Simulation summary

| formula | symmetry | case | method | result | experimental value |
|---|---|---|---|---|---|
| cubic diamond (C) | - | - | DFT (r2SCAN) | phononic thermal conductivity κ_ph parallel to the crystallographic a axis at 300 K from the BTE at the r2SCAN level 2320.69 W/m-K; component of the lattice thermal conductivity tensor along b at 300 K (DFT-r2SCAN, BTE) 2320.69 W/m-K; κ_L along c at 300 K (r2SCAN-BTE) 2320.69 W/m-K; phonon MFP at 50% of cumulative κ_L at 300 K from the Boltzmann transport equation with r2SCAN 631.6 nm; isotopically pure average lattice thermal conductivity at 300 K (r2SCAN, BTE) 3327.66 W/m-K; four-phonon contribution to the total scattering rate of heat-carrying phonons at 300 K (BTE, r2SCAN) 1.0 % | thermal conductivity 2200 W/(m K) (300 K), thermal conductivity 2000 W/(m K) (diamond) |
| icosahedral boron arsenide (B₆As) | - | - | DFT (r2SCAN) | volume per atom 9 A^3/atom | - |
| AuCu3-type ScIn₃ | No. 221 | (110) surface plane | DFT (r2SCAN) | workfunction 4.0 eV | - |
| orthorhombic KV₄O₁₀F | No. 36 | (111) surface plane | DFT (r2SCAN) | surface formation energy 0.3 J m-2 | - |
| CeCmO4 | P4/mmm | - | DFT (r2SCAN) | G 68 GPa; elastic modulus (E) 181 GPa | - |
| tetragonal ZrRuOsSi | No. 129 | - | DFT (r2SCAN) | crystal density 11.45 g/cc; formation energy with respect to competing phases 121 meV per atom; crystal binding energy relative to isolated atoms 6.82 eV/atom | - |
| rhombohedral Cr₃Re₂C₄ | No. 160 | - | DFT (r2SCAN) | crystal density 11.33 g/cc; formation energy with respect to competing phases 114 meV per atom; crystal binding energy relative to isolated atoms 6.14 eV/atom; DOS at the Fermi level 0.45 per eV per atom | - |
| hexagonal Y₄Be₄Al₃Si | No. 187 | - | DFT (r2SCAN) | heat of formation -0.4 eV/atom | - |
| K2HgSiO4 | I-4 | - | DFT (r2SCAN) | volume per atom 16 A^3/atom | - |
| cristobalite-type BAsO₄ | - | - | DFT (r2SCAN) | B_0 58 GPa | bulk modulus 49 GPa (powder, high-pressure X-ray diffraction) |
| hexagonal Ba₃Hf₂TiS₉ | No. 194 | (101̄0) surface plane | DFT (r2SCAN) | ionization potential 5.0 eV | - |
| tetragonal Sr₃In₂O₆ | No. 139 | - | hybrid DFT (HSE06) | total magnetic moment per atom 0.0 μB per atom | - |
| tetragonal LiCuBeSiS₄ | No. 82 | - | hybrid DFT (HSE06) | calculated bandgap energy 3.5 eV | - |
| rhombohedral MgTi(BO₃)₂ | No. 148 | temperature: 300, grain: 20 | hybrid DFT (HSE06) | highest principal lattice thermal conductivity at 300 K from the Peierls–Boltzmann equation with the HSE06 hybrid functional 13.10 W/m-K; orientation-averaged phonon thermal conductivity at 300 K excluding phonon-isotope scattering (BTE with the HSE06 hybrid functional) 11.87 W/m-K; τ_4ph⁻¹/τ_tot⁻¹ for heat-carrying phonons at T = 300 K (HSE06, Boltzmann equation) 5.6 %; κ-weighted median phonon MFP (HSE06, BTE, 300 K) 21.0 nm; κ_lat (a axis, 300 K, HSE06 BTE) 13.10 W/m-K; BTE-calculated LTC along the b axis at 300 K using HSE06 13.10 W/m-K | - |
| cubic LaPd₄Au | No. 216 | - | DFT (r2SCAN) | total magnetic moment per atom 0.0 μB per atom | - |
| orthorhombic Lu₃As₂Se | No. 71 | - | r²SCAN+rVV10 | lowest intraband plasma frequency over all polarization directions 4.29 eV; highest Drude plasma frequency along any direction 4.72 eV; a-axis plasma frequency 4.29 eV; ω_p,b 4.50 eV; plasma frequency along the c axis 4.72 eV; v_F (rms) 8.70 10⁵ m/s | - |
| ZrTe2Se | P21/m | (100) surface | r²SCAN+D4 | surface formation energy 0.2 J m-2 | - |
| trigonal AlSiCN | No. 156 | temperature: 300, grain: 20 | Boltzmann equation in PET-MAD, on a structure that the potential relaxed and DFT didn't | coherence (tunnelling) conductivity normalised to total κ_L at 300 K (BTE, MLIP force constants) 0.63 %; 4-phonon scattering normalised by total scattering for heat-transporting modes at 300 K (phonon Boltzmann equation, MLFF) 1.7 %; cutoff MFP giving half of the total lattice thermal conductivity at 300 K by the BTE with a machine-learned force field 193.1 nm; κ_lat (a axis, 300 K, MLIP-BTE) 255.14 W/m-K; κ_ph,b (300 K, MLIP + BTE) 255.14 W/m-K; c-axis lattice thermal conductivity at 300 K from the Boltzmann transport equation with a machine-learned potential 189.96 W/m-K | - |
| SrSnSb2 | I-42d | - | r²SCAN+rVV10 | heat of formation -0.5 eV/atom | - |
| monoclinic SrCaMgAl₃Si₃P | No. 6 | - | DFT (r2SCAN) | crystal density 2.62 g/cc; formation energy with respect to competing phases 30 meV per atom; crystal binding energy relative to isolated atoms 3.90 eV/atom | - |
| orthorhombic In₄S₃ | No. 58 | temperature: 600, bands: hse06, carriers: holes, doping: 19 | strained cells' stresses (r²SCAN+rVV10) | longitudinal modulus C_L as entered in AMSET 63 GPa | - |
| cubic DyHg | No. 221 | - | Meep, on r²SCAN | contrast of the reticle's dense line/space pattern 92.9 %; mask ΔBF between two pitches 12.4 nm | - |
| cubic ScTi₃C₄ | No. 221 | - | phonons alone in r²SCAN, at 300 K | electronic mean free path ℓ at T = 300 K calculated with r²SCAN 13.3 nm | - |
| triclinic BiAl₂Sn₃P₂Se₄S₈I | No. 1 | - | r²SCAN+rVV10 | volume per atom 29 A^3/atom | - |